At the PET-OMat-S (machine-learned potential) level, Li2HfMoO6 [R3] (remark: without LO-TO splitting) shows a maximum zone-center phonon frequency (no LO-TO splitting) of 830 cm^-1.
According to CHGNet 0.3.0 (machine-learned potential), rhombohedral PbRu₂TiO₆ [R3] (remark: without LO-TO splitting) has a maximum zone-center phonon frequency (no LO-TO splitting) of 482 cm^-1.
At the DFT-PBEsol level, AlTaO4 [I41md] (remark: without LO-TO splitting) shows a maximum zone-center phonon frequency (no LO-TO splitting) of 874 cm^-1.
At the MACE-MPA-0 (machine-learned potential) level, monoclinic Ta₅TiN₃ [Cm] (remark: without LO-TO splitting) shows a maximum zone-center phonon frequency (no LO-TO splitting) of 572 cm^-1.
According to PBE+D3(BJ), monoclinic Mg₂ZnCl₆ [C2/m] (on the lattice of Mg2CdCl6) (remark: without LO-TO splitting) has a maximum zone-center phonon frequency (no LO-TO splitting) of 345 cm^-1.
At the rev-vdW-DF2 level, SiH [P-3m1] (-3% biaxial strain in the (0001) plane) (remark: without LO-TO splitting) shows a maximum zone-center phonon frequency (no LO-TO splitting) of 2126 cm^-1.
At the DFT (r2SCAN) level, cubic PbZrO₃ [Pm-3m] (at 5 GPa) (remark: without LO-TO splitting) shows a maximum zone-center phonon frequency (no LO-TO splitting) of 586 cm^-1.
According to PET-OMat-S (machine-learned potential), a sheet of NiI₂ (remark: without LO-TO splitting) has a maximum zone-center phonon frequency (no LO-TO splitting) of 159 cm^-1.
According to MACE-MPA-0 (machine-learned potential), stannite Cu₂HgSiTe₄ (-1.2% biaxial strain in the (001) plane) (remark: without LO-TO splitting) has a maximum zone-center phonon frequency (no LO-TO splitting) of 324 cm^-1.
At the rVV10 level, hexagonal WSTe [P-6m2] (remark: without LO-TO splitting) shows a maximum zone-center phonon frequency (no LO-TO splitting) of 383 cm^-1.
According to SevenNet-0 (machine-learned potential), tetragonal HfVN₂ [P4/mmm] (remark: without LO-TO splitting) has a maximum zone-center phonon frequency (no LO-TO splitting) of 412 cm^-1.
At the SevenNet-0 (machine-learned potential) level, Ni4GeSi3 [Pmc21] (remark: without LO-TO splitting) shows a maximum zone-center phonon frequency (no LO-TO splitting) of 357 cm^-1.
At the MACE-MPA-0 (machine-learned potential) level, rhombohedral EuCO₃ [R3m] (remark: without LO-TO splitting) shows a maximum zone-center phonon frequency (no LO-TO splitting) of 1405 cm^-1.
At the DFT-PBEsol level, cubic Laves phase YCo₂ (remark: without LO-TO splitting) shows a maximum zone-center phonon frequency (no LO-TO splitting) of 250 cm^-1.
According to PET-MAD-S 1.6 (machine-learned potential), GaAl5P3As3 [Cm] (remark: without LO-TO splitting) has a maximum zone-center phonon frequency (no LO-TO splitting) of 429 cm^-1.
At the MACE-MPA-0 (machine-learned potential) level, monoclinic Ir₂CoNi₅Si₈ [Pm] (remark: without LO-TO splitting) shows a maximum zone-center phonon frequency (no LO-TO splitting) of 397 cm^-1.
At the vdW-DF-C09 level, hexagonal LiFeN [P6₃mc] (remark: without LO-TO splitting) shows a maximum zone-center phonon frequency (no LO-TO splitting) of 728 cm^-1.
According to SevenNet-l3i5 (machine-learned potential), rhombohedral SrCdO₂ [R-3m] (remark: without LO-TO splitting) has a maximum zone-center phonon frequency (no LO-TO splitting) of 411 cm^-1.
According to DFT-PBE, NiCu2 [I4/mmm] (remark: without LO-TO splitting) has a maximum zone-center phonon frequency (no LO-TO splitting) of 242 cm^-1.
At the DFT (LDA) level, GaAlNP [P3m1] (+3% uniaxial strain along [0001], other dimensions held) (remark: without LO-TO splitting) shows a maximum zone-center phonon frequency (no LO-TO splitting) of 523 cm^-1.
At the Stillinger-Weber (force field) level, rhombohedral HgZnSSe [R3m] (remark: without LO-TO splitting) shows a maximum zone-center phonon frequency (no LO-TO splitting) of 409 cm^-1.
According to DFT (r2SCAN), tetragonal MgZnO₂ [P-4m2] (-1.5% biaxial strain in the (001) plane) (remark: without LO-TO splitting) has a maximum zone-center phonon frequency (no LO-TO splitting) of 555 cm^-1.
At the DFT-PBEsol level, w-BN [P6₃mc] (+1.5% biaxial strain in the (0001) plane) (remark: without LO-TO splitting) shows a maximum zone-center phonon frequency (no LO-TO splitting) of 1100 cm^-1. As measured, unstrained BN (hexagonal, AA' stacking, P63/mmc) has a highest zone-centre phonon of 1366 cm⁻¹ (Raman spectroscopy).
At the PET-OMat-S (machine-learned potential) level, tetragonal Pb₂GaBiO₆ [P4/mmm] (remark: without LO-TO splitting) shows a maximum zone-center phonon frequency (no LO-TO splitting) of 683 cm^-1.
At the PET-OMAD-S (machine-learned potential) level, LiPd [P-6m2] (-1.5% biaxial strain in the (10-10) plane) (remark: without LO-TO splitting) shows a maximum zone-center phonon frequency (no LO-TO splitting) of 431 cm^-1.
At the GFN1-xTB (tight binding) level, PdCu7 [Pmm2] (remark: without LO-TO splitting) shows a maximum zone-center phonon frequency (no LO-TO splitting) of 170 cm^-1.
At the SevenNet-0 (machine-learned potential) level, BaTiTe2H2 [Pmm2] (+0.75% biaxial strain in the (100) plane) (remark: without LO-TO splitting) shows a maximum zone-center phonon frequency (no LO-TO splitting) of 1806 cm^-1.
At the PET-OMat-S (machine-learned potential) level, tetragonal NbWCrSi₆ [I4mm] (remark: without LO-TO splitting) shows a maximum zone-center phonon frequency (no LO-TO splitting) of 452 cm^-1.
According to AM05, CaPt2Cd [Fm-3m] (remark: without LO-TO splitting) has a maximum zone-center phonon frequency (no LO-TO splitting) of 236 cm^-1.
According to DFT-PBE, a sheet of In₄TeSeS₂ (remark: without LO-TO splitting) has a maximum zone-center phonon frequency (no LO-TO splitting) of 272 cm^-1.
At the DFT-PBE level, rhombohedral Cd₂SeTe [R3m] (remark: without LO-TO splitting) shows a maximum zone-center phonon frequency (no LO-TO splitting) of 164 cm^-1.
At the PET-OMat-S (machine-learned potential) level, Cd2SbBr [P3m1] (remark: without LO-TO splitting) shows a maximum zone-center phonon frequency (no LO-TO splitting) of 165 cm^-1.